{"compound": "orthorhombic Al12 Mo1 Ta1 W1 Zr1", "space_group": "Pmm2, #25", "method": "MACE-MPA-0 (machine-learned potential)", "V/N [Å3/atom]": 15}
{"compound": "monoclinic Ga5 In1 Se6", "space_group": "Cm, #8", "method": "PBE+D3(BJ)", "V/N [Å3/atom]": 25}
{"compound": "rhombohedral Mg1 N1 Se3", "space_group": "R-3, #148", "method": "PBE+D3(BJ)", "V/N [Å3/atom]": 20}
{"compound": "TlAlSe2", "space_group": "I4/mcm", "method": "PET-OMAD-S (machine-learned potential)", "V/N [Å3/atom]": 25}
{"compound": "BaGeO3", "space_group": "P212121", "method": "SevenNet-0 (machine-learned potential)", "V/N [Å3/atom]": 18}
{"compound": "Hf2ZrTiO8", "space_group": "I-4", "method": "DFT-PBE", "V/N [Å3/atom]": 11}
{"compound": "Y3AlF12", "space_group": "Im-3m", "method": "DFT-PBE", "V/N [Å3/atom]": 19}
{"compound": "rhombohedral C10 Si8 Sn1 Ti1", "space_group": "R3m, #160", "method": "DFT-PBE", "V/N [Å3/atom]": 11}
{"compound": "monoclinic Li1 Sc1 Te4", "space_group": "P21/c, #14", "method": "PET-OMAD-S (machine-learned potential)", "V/N [Å3/atom]": 28}
{"compound": "orthorhombic Co1 Pt2 Si6", "space_group": "Immm, #71", "method": "DFT-PBEsol", "V/N [Å3/atom]": 15}
{"compound": "rutile HfO2", "method": "r2SCAN+rVV10", "V/N [Å3/atom]": 12, "experimental value": "HfO2 (P21/c): volume = 11.53 Å³/atom (diffraction)"}
{"compound": "Mg3CdO4", "space_group": "Pm", "method": "MACE-MPA-0 (machine-learned potential)", "V/N [Å3/atom]": 13}